Calculated properties

Task: estimate the GLLB-SC result for AsO5V [P-1] (under biaxial strain of +2% in the (001) plane) (remark: doubtful).
Answer: me* 6.43 m0

Q: What does DFT (PBEsol) give for AlGaInN3 [Cmc2_1] (under biaxial strain of +1.5% in the (010) plane)?
A: The me* is 0.16 m0.

Measurements on In0.5Ga0.5P (alloy, F-43m) find an electron mass of 0.092 m_e (film, optically detected cyclotron resonance).
Q: What does vdW-DF give for ordered In0.5Ga0.5P [P3m1]?
A: The me* is 0.04 m0.

Task: estimate the mBJ result for NaCrO2 [C2/m] (+3% biaxial strain in the (001) plane, other dimensions held) (remark: doubtful).
Answer: me* 1.87 m0